First-principles data

| formula | symmetry | theory | remark | volume [Å³ per atom] | lab value |
|---|---|---|---|---|---|
| AsGa₃N₂ | I4̄m2 | MACE-MPA-0 (machine-learned potential) | doubtful: it relaxed to a cell whose proportions differ from the given one's by over 8% | 15.0 | - |
| MoN₂Ti | P3̄m1 | MACE-MPA-0 (machine-learned potential) | - | 9.9 | - |
| CaBe2As2 | C2/m | PBE | - | 17.8 | - |
| ordered Hf₀.₅Ti₀.₅O₂ | P2/c | PBE | - | 12.9 | - |
| LiCuO2 | C2/m | r2SCAN+D3(BJ)-ATM | - | 9.1 | - |
| rutile zinc fluoride | - | PET-OMAD-S (machine-learned potential) | - | 11.6 | volume 11.56 Å³/atom (diffraction) |
| CSi₃ | P4̄m2 | GFN1-xTB (tight binding) | - | 16.0 | - |
| SiO₂ (silica) | I4₁/amd | SevenNet-l3i5 (machine-learned potential) | - | 8.8 | SiO2 (P3221): volume 12.58 Å³/atom (298 K, diffraction) |
| ordered Cs₄NBr₀.₅Cl₀.₅ | F4̄3m | MACE-MPA-0 (machine-learned potential) | - | 64.1 | - |
| CaF₈Mg₃ | Pm3̄m | PET-MAD-S 1.6 (machine-learned potential) | - | 10.8 | - |
| RuSi2 | Fm-3m | PBE | - | 15.2 | - |
| L12 Pd₃Sn | - | PBE | - | 16.5 | volume 15.71 Å³/atom (diffraction) |
| ordered Na₀.₂₅Li₀.₇₅H | Pm3̄m | PBE | - | 9.8 | - |
| LaTe₃ (lanthanum tritelluride) | Cmcm | PBE+D3(BJ) | - | 31.1 | - |
| CrNNb | P4/nmm | PET-OMAD-S (machine-learned potential) | - | 10.9 | volume 11.36 Å³/atom (diffraction) |
| Al₆MoTi | P1̄ | PBE | - | 15.5 | - |